Compound  Space group  System  Theory  Result  measured
WNiCuAl  No. 99  -  GGA-PBE  DOS within ~0.2 eV of E<sub>F</sub> 0.533 states/eV per atom; average Fermi velocity 4.350 10⁵ m/s; unscreened plasma energy averaged over polarisation directions 5.153 eV; in-plane Drude plasma frequency 5.548 eV; bare c-axis plasma frequency ω<sub>p</sub>,c 4.254 eV; ρ<sub>0λ</sub> averaged over transport directions 10.47 10⁻¹⁶ Ω m²  -
Fe<sub>4</sub>CoPt<sub>2</sub>Ni  No. 8  -1.5% biaxial strain parallel to (001)  optB88-vdW  magnetic moment per atom 1.65 μ_B/atom  -
L12 Ni<sub>3</sub>Mn  -  -  DFT-LDA  magnetic moment per atom 1.17 μ_B/atom  saturation moment per atom 1.02 μB (atomically ordered)
In<sub>2</sub>CTe  No. 160  -  MACE-MPA-0 (machine-learned potential)  cell volume per atom 25.2 Å³ per atom  -
HfZr<sub>2</sub>SnSe<sub>8</sub>  No. 8  keeping the HfZr<sub>2</sub>SnS<sub>8</sub> lattice  PBE+D3(BJ)  DOS within ~0.4 eV of E<sub>F</sub> 0.206 states/eV per atom  -
Mo<sub>4</sub>Te<sub>3</sub>  No. 166  -0.8% biaxial strain parallel to (0001)  GGA-PBE  cell volume per atom 19.8 Å³ per atom  -
Os<sub>2</sub>P<sub>2</sub>NCl  No. 7  [010] axis strained uniaxially by -0.75%  SevenNet-l3i5 (machine-learned potential)  cell volume per atom 14.4 Å³ per atom  -
antiferrodistortive SrTiO<sub>3</sub>  -  [001] axis strained uniaxially by +1%  PBEsol+U  cell volume per atom 12.2 Å³ per atom  unstrained SrTiO3 (I4/mcm): volume 11.84 Å³/atom (diffraction)